cubic perovskite PbSnO3 (Pm-3m), at 5 GPa
functional: DFT-PBEsol
B0: 187 GPa

GaIn2O6Sc (R3)
functional: MACE-MPA-0 (machine-learned potential)
B0: 161 GPa

diamond-structure Pb (Fd-3m)
functional: r2SCAN+rVV10
B0: 32 GPa
lab value: Pb (Fm-3m): bulk modulus = 46 GPa (293 K)

omega-phase titanium
functional: PET-MAD-S 1.6 (machine-learned potential)
B0: 103 GPa
lab value: bulk modulus = 107 GPa (equation of state from high pressure-temperature diffraction)

Al5As3P3Sb (Cm)
functional: GFN1-xTB (tight binding)
B0: 75 GPa

Mo3Si5Ti3 (Cm)
functional: PET-OMAD-S (machine-learned potential)
B0: 160 GPa

ordered NiGe0.375Si0.625 (Cm)
functional: PET-OMat-S (machine-learned potential)
B0: 152 GPa

Al8Ni2PtRu (C2)
functional: PET-OMat-S (machine-learned potential)
B0: 89 GPa

AlFeO6Sr2 (P4/mmm)
functional: PET-OMat-S (machine-learned potential)
B0: 125 GPa

MgCdSn2O6 (R3)
functional: SevenNet-l3i5 (machine-learned potential)
B0: 132 GPa

AlBa2O6Os (Fm-3m)
functional: MACE-MPA-0 (machine-learned potential)
remark: not the ground state
B0: 155 GPa

B20 GeRu
functional: DFT-PBEsol
B0: 198 GPa